Simulation summary

At the r2SCAN+rVV10 level, Cd2Hg2ZnS5 in I-4m2 shows an average volume per atom of 24.0 Å3/atom.

According to LDA, rhombohedral graphite (C) (at p = 1.5 GPa) has an average volume per atom of 7.9 Å3/atom. In experiments on C (R-3m) at ambient pressure, the volume is 8.74 Å³/atom (diffraction).

According to HSE, Ga2S2Te in I41md, #109 has an average volume per atom of 26.2 Å3/atom.

According to WC, AuIn in P4/nmm has an average volume per atom of 20.8 Å3/atom.

At the LDA level, RbYS2 in P-3m1, #164 shows an average volume per atom of 25.7 Å3/atom. When RbYS2 (R-3m) is measured, the volume is 26.95 Å³/atom (302 K, diffraction).

At the HSE level, HfGeSe4 in I41/a, #88 (uniaxially strained by +1.2% along [100]) shows an average volume per atom of 22.7 Å3/atom.

At the LDA level, Sn3Se4Te2 in P3m1, #156 (remark: doubtful: it relaxed to a cell whose proportions differ from the given one's by over 8%) shows an average volume per atom of 26.5 Å3/atom.

At the HSE level, Ba2SrIn2As2P2 in Cm shows an average volume per atom of 29.3 Å3/atom.

At the MACE-MPA-0 (machine-learned potential) level, ordered Mg0.5Hg0.5O in R-3m, #166 (at p = 8 GPa) shows an average volume per atom of 12.9 Å3/atom.

At the HSE06+D3(BJ) level, SnMo3S5Te3 in P3m1 shows an average volume per atom of 20.3 Å3/atom.

According to PET-OMAD-S (machine-learned potential), Sr2Ga2Al2TeS7 in Cm, #8 (uniaxially strained by +1.2% along [100]) has an average volume per atom of 24.1 Å3/atom.

According to HSE, GaAlSSe2 in Cc, #9 ((001) in-plane biaxial strain of -4.5%) has an average volume per atom of 22.6 Å3/atom.